Within HSE06, LuSiBO5 (space group P2_1/c) is found to have a calculated Eg (direct) of 6.94 eV.
Within HSE06, SiI2 (space group P63/m) is found to have a calculated Eg (direct) of 1.87 eV.
K4Mo2O9 (space group P1) was studied in HSE06, where its calculated Eg (direct) equals 4.90 eV, its calculated band-gap energy (incl. SOC) equals 4.89 eV, its density equals 3.04 g/cm3 and its ΔE vs. competing phases equals 66 meV atom⁻¹.
BeCu2SiTe3Se (space group P1) was studied in r2SCAN, where its calculated Eg (direct) equals 1.14 eV and its calculated band-gap energy (incl. SOC) equals 0.74 eV.
Within HSE06, SnCd2Se4 (space group I-4) is found to have a calculated Eg (direct) of 1.66 eV.
HgMgSeS (space group R3m) was studied in HSE06, where its calculated Eg (direct) equals 1.24 eV.
AlLiSiO4 (space group I-4) was studied in HSE06, where its calculated Eg (direct) equals 7.60 eV.
Within HSE06, HfMgSe3 (space group R-3) is found to have a calculated Eg (direct) of 2.53 eV.
Sr2TiSiO6 (space group Fm-3m) was studied in HSE06, where its calculated Eg (direct) equals 3.95 eV and its calculated band-gap energy (incl. SOC) equals 3.93 eV.
Within r2SCAN0, magnesium chromate (MgCrO4) (space group R-3c) is found to have a calculated Eg (direct) of 5.11 eV, a density of 2.90 g/cm3 and a ΔE vs. competing phases of 173 meV atom⁻¹.
Zr2ZnLi2N4 (space group P3m1) was studied in HSE06, where its calculated Eg (direct) equals 2.58 eV, its calculated band-gap energy (incl. SOC) equals 1.75 eV, its density equals 5.29 g/cm3 and its ΔE vs. competing phases equals 60 meV atom⁻¹.
Within HSE06, CsBe4P3 (space group P4/mmm) is found to have a calculated Eg (direct) of 1.55 eV and a calculated band-gap energy (incl. SOC) of 1.42 eV.
Ba12PbZn12ZrS28 (space group I4/m) was studied in HSEsol, where its calculated Eg (direct) equals 1.67 eV, its calculated band-gap energy (incl. SOC) equals 1.62 eV, its density equals 4.67 g/cm3 and its ΔE vs. competing phases equals 33 meV atom⁻¹.
Al2BiTe4 (space group P4/nnc) was studied in HSE06, where its calculated Eg (direct) equals 2.30 eV and its calculated band-gap energy (incl. SOC) equals 1.32 eV.
CaCo2Te3O8Cl2 (space group P21/c) was studied in r2SCAN+U+rVV10, where its calculated Eg (direct) equals 3.16 eV.
Pb3Zr2TiO9 (space group P3m1) was studied in r2SCAN, where its calculated Eg (direct) equals 3.30 eV.
Within r2SCAN, Cu4BiNa2O8 (space group P2/c) is found to have a calculated Eg (direct) of 0.26 eV.
LiAl5Sb4Te2 (space group C2) was studied in HSE06, where its calculated Eg (direct) equals 1.87 eV and its calculated band-gap energy (incl. SOC) equals 1.62 eV.
Within HSE06, PdSe (space group P42/mbc) is found to have a calculated Eg (direct) of 1.03 eV and a density of 7.73 g/cm3. Experiment gives PdSe (P42/m) a density of 7.8 g/cm³.
InBeMgCuTe4 (space group I-4) was studied in HSE06, where its calculated Eg (direct) equals 1.93 eV and its calculated band-gap energy (incl. SOC) equals 1.66 eV.
IrLaRb3O6 (space group C2) was studied in HSE06, where its calculated Eg (direct) equals 2.27 eV.
NiTiF8 (space group C2/c) was studied in HSE06, where its calculated Eg (direct) equals 3.56 eV.
Within r2SCAN+rVV10, Ga(NH3)(NH2)F2 (space group Pc) is found to have a calculated Eg (direct) of 5.02 eV.
CuAu-ordered silver indium selenide (space group P-4m2) was studied in r2SCANh, where its calculated Eg (direct) equals 0.74 eV, its calculated band-gap energy (incl. SOC) equals 0.67 eV, its density equals 5.66 g/cm3 and its ΔE vs. competing phases equals 12 meV atom⁻¹. Experimentally, AgInSe2 (I-42d) has a band gap of 1.2 eV (powder, optical band gap). Experimentally, AgInSe2 (chalcopyrite, I-42d) has a band gap of 1.24 eV (direct) and a density of 5.81 g/cm³ (X-ray).